Computed values

| Compound | Space group | Case | observed | Method | V/N [A^3/atom] |
|---|---|---|---|---|---|
| NiFe$_2$V | R$\bar{3}$m, no. 166 | - | - | PBEsol | 11.1 |
| Zn$_4$MgS$_3$Se$_2$ | R3m, no. 160 | - | - | PET-OMAD-S (machine-learned potential) | 21.1 |
| TaBiSrBaO$_6$ | R3, no. 146 | - | - | r2SCAN+D3(BJ)-ATM | 15.3 |
| InTi$_2$N | R$\bar{3}$m, no. 166 | - | - | r2SCAN-L | 14.4 |
| LiYS2 | P-3m1 | - | - | SevenNet-0 (machine-learned potential) | 21.0 |
| CH5NO2 | Pc | at 1 GPa | - | r2SCAN+D3(BJ) | 8.0 |
| Ti5S2Se6Te2 | P3m1 | - | - | rVV10 | 23.1 |
| ZnMg$_3$Se$_4$ | Cm, no. 8 | - | - | HSE06 | 25.6 |
| LaCu2Al3 | P6/mmm | - | - | PBEsol | 17.3 |
| Hf$_3$S$_2$Se$_2$Te$_2$ | P3m1, no. 156 | (0001) plane strained biaxially by -0.75% | - | rVV10 | 26.2 |
| Co2NiSi3P6 | C2 | at 8 GPa | - | PBEsol | 15.1 |
| InGa$_3$P$_2$Bi$_2$ | Amm2, no. 38 | - | - | r²SCAN | 27.1 |
| Zr$_3$HfC$_2$N$_2$ | Pmmm, no. 47 | - | - | r²SCAN | 12.4 |
| Lu$_4$C$_3$ | I$\bar{4}$3d, no. 220 | - | - | SevenNet-l3i5 (machine-learned potential) | 15.9 |
| MgCN$_2$ | Pnma, no. 62 | - | - | PBEsol | 10.5 |
| Al$_2$GaScN$_4$ | P$\bar{4}$2m, no. 111 | (001) plane strained biaxially by +1% | - | SCAN+rVV10 | 11.6 |
| CdHgZn2Te4 | P-42m | - | - | vdW-DF-cx | 32.1 |
| gamma-InSe | - | - | - | r2SCAN+rVV10 | 29.5 |
| BeCdSn2As4 | I-42m | - | - | PBEsol | 24.6 |
| ZnMoNb$_2$ | P4/mmm, no. 123 | - | - | r²SCAN | 16.4 |
| Ar | Pm$\bar{3}$n, no. 223 | at 6 GPa | - | rVV10 | 24.7 |
| BiMgRbBr$_6$ | P312, no. 149 | - | - | LAK | 36.9 |
| TiSe$_2$ | P2$_1$/c, no. 14 | - | TiSe2 (P-3m1): volume 21.60 Å³/atom (diffraction) | r2SCANh | 20.9 |
| CuSi | Immm, no. 71 | - | - | HSEsol | 13.7 |
| Ti3Al | P63/mmc | - | volume 16.72 Å³/atom (300 K, diffraction) | LDA | 15.7 |
| SrCa2LaNi | P4/mmm | - | - | r²SCAN | 36.5 |
| LiLaO$_2$ | P6$_3$/mmc, no. 194 | - | - | r²SCAN | 17.9 |
| CdSnAs2 | P-4m2 | +1.2% biaxial strain in the (001) plane | - | PET-OMat-S (machine-learned potential) | 29.8 |
| Co$_2$N | Pnnm, no. 58 | - | volume 9.52 Å³/atom (diffraction) | LDA | 8.6 |
| Cu2Al2SeSTe2 | C2 | +1.5% uniaxial strain along [010] | - | optB88-vdW | 24.4 |
| RuGe | Pm$\bar{3}$m, no. 221 | - | - | r²SCAN | 13.6 |
| Tl3VSe3S | R3m | - | - | PBEsol | 27.5 |